Simulation summary

At the r²SCAN level, SiTe2 (P2_1/c, #14) shows a volume of 36.0 Å³/atom.
At the r²SCAN level, Zr3BeSiB4 (P-6) (spin-orbit: if heavy) shows a phonon-limited resistivity at 300 K along the best direction in r2SCAN, with any correction for spin-orbit coupling of 11.90 μΩ cm, a ratio of the highest to the lowest resistivity by direction in r2SCAN, with any correction for spin-orbit coupling of 1.25, a phonon-limited resistivity at 77 K by Ziman's formula in r2SCAN, with any correction for spin-orbit coupling of 0.83 μΩ cm, a rise of the phonon-limited resistivity with temperature at 300 K in r2SCAN, with any correction for spin-orbit coupling of 0.472 % per K, a Drude lifetime of the electrons at 300 K of 40.0 fs and a plasma energy in r2SCAN of 3.10 eV.
According to r2SCAN+rVV10, the (10-1) surface of Cu2InAlSeS3 (P1) has a surface energy of 0.66 J/m2.
According to r²SCAN, KHfSb (P4/nmm) has a bulk modulus of 27 GPa.
At the r2SCAN+rVV10 level, Bi2O2(TeO3) (Cmce, #64) shows a volume of 16.1 Å³/atom. Experimentally, Bi2O2(TeO3) (Aem2) has a volume of 16.48 Å³/atom (diffraction).
According to scattering in proportion to the density of states in r2SCAN with spin-orbit coupling, HfTeS (P2/m) (temperature: 600) has a Seebeck coefficient without doping at 600 K, with scattering in proportion to the density of states of 103 μV/K.
According to r2SCAN+rVV10, γ-InSe (R3m, #160) has a density of 5.47 g/cm³, an energy above competing phases of -42 meV/atom and a cohesive energy of 3.33 eV/atom. Experiment gives it a density of 5.59 g/cm³ (rhombohedral).
According to r2SCANh, Cs2RbHf3Ge3SbO16 (Cc, #9) (remark: without LO-TO splitting) has a highest zone-center phonon frequency of 884 cm-1.
At the r2SCAN+rVV10 level, Ca3LaY2Se2S3I2 (R3m, #160) shows a density of 4.53 g/cm³, an energy above competing phases of 58 meV/atom, a cohesive energy of 5.03 eV/atom and a states at Fermi level of 0.26 per eV per atom.
According to r²SCAN, TcIrSi3 (P-4c2, #116) has a bulk modulus of 223 GPa.
According to r²SCAN, Mg3Al13O2 (P-3m1) (spin-orbit: if heavy) has a resistivity at 300 K of a square wire 8 nm wide in r2SCAN, with any correction for spin-orbit coupling of 9.9 μΩ cm.
At the r²SCAN level, LaIrO3 (Pnma, #62) shows a bulk modulus of 202 GPa.
At the r2SCAN+U level, Ag2CoFeO4 (R-3m, #166) shows a volume of 11.7 Å³/atom.
At the r²SCAN level, Y3Zr9Pt9Au3Sb16 (P1, #1) shows a calculated Kane energy of the transition across the least direct gap of 0.23 eV.
According to r²SCAN, Ag2AuCrS4 (Pbam, #55) has a formation energy of -0.41 eV/atom.
At the r²SCAN level, Ba3Sr2Co2N4 (P21/c) shows a largest atomic moment of 1.59 μB, a magnetisation of 0.18 T and a lead of parallel spins over the best other order of 2 meV per magnetic atom.
At the Boltzmann equation in PET-MAD, on a structure that the potential relaxed and DFT didn't level, CuPdO2 (P4_2/mmc, #131) (temperature: 300) shows a share of the lattice thermal conductivity that is tunnelling between modes at 300 K by the Boltzmann equation in a learned potential of 1.36 %, a share of the heat-carrying phonons' scattering that is by four-phonon collisions at 300 K by the Boltzmann equation in a learned potential of 9.0 %, a free path beyond which half of the heat is carried at 300 K by the Boltzmann equation in a learned potential of 102.8 nm, a lattice thermal conductivity along a at 300 K by the Boltzmann equation in a learned potential of 29.71 W/(m K), a lattice thermal conductivity along b at 300 K by the Boltzmann equation in a learned potential of 29.71 W/(m K) and a lattice thermal conductivity along c at 300 K by the Boltzmann equation in a learned potential of 33.86 W/(m K).
At the AMSET without the carriers' screening of phonons (r2SCAN's bands fitted to HSE06's, with spin-orbit coupling) level, LuCuZnAsP (P3m1) (temperature: 900, bands: hse06, carriers: electrons, doping: 19) shows a Seebeck coefficient with 10¹⁹ electrons per cm³ at 900 K by AMSET of -293 μV/K, a peak power factor with electrons at 900 K by AMSET of 70.5 μW/(cm K²), a peak power factor with electrons at 900 K by AMSET along the best axis of 101.3 μW/(cm K²), a ratio of the best axis's peak power factor with electrons at 900 K by AMSET to the worst axis's at that doping of 8.3 and a peak figure of merit with electrons at 900 K for an assumed lattice of 1.84.
According to r2SCAN+rVV10, a PbSnGe2Te4(010) slab (Cm, #8) has a surface energy of 0.44 J/m2.
According to r2SCAN+rVV10, LuCuZn2Te4 (R3m) has a net magnetic moment of 0.00 μB/atom.
At the r2SCAN with the gap of HSE06, with independent particles level, Ge2W2Mo3N4Te6S2 (P3, #143) shows a highest principal refractive index at 1550 nm of 3.60.
At the HSE06 level, Pr2TaNbO8 (C2) shows a formation energy of -3.26 eV/atom.
At the r²SCAN level, CuAl3Sb2Te2 (P-4m2, #115) (temperature: 300) shows a lattice thermal conductivity in its best direction at 300 K by the Boltzmann equation in r2SCAN of 17.11 W/(m K), a mean lattice thermal conductivity with one isotope of each element at 300 K by the Boltzmann equation in r2SCAN of 15.34 W/(m K), a share of the heat-carrying phonons' scattering that is by four-phonon collisions at 300 K by the Boltzmann equation in r2SCAN of 17.3 %, a free path beyond which half of the heat is carried at 300 K by the Boltzmann equation in r2SCAN of 127.9 nm, a lattice thermal conductivity along a at 300 K by the Boltzmann equation in r2SCAN of 17.11 W/(m K) and a lattice thermal conductivity along b at 300 K by the Boltzmann equation in r2SCAN of 17.11 W/(m K).
According to r²SCAN, a Ge2SiAs2(101) slab (C2/m, #12) has a surface energy of 0.36 J/m2.